compound & observed & functional & bulk modulus K [GPa] \\
\hline
rock-salt ScSb & bulk modulus = 58 GPa (powder, synchrotron X-ray diffraction under pressure) & DFT (r2SCAN) & 71 \\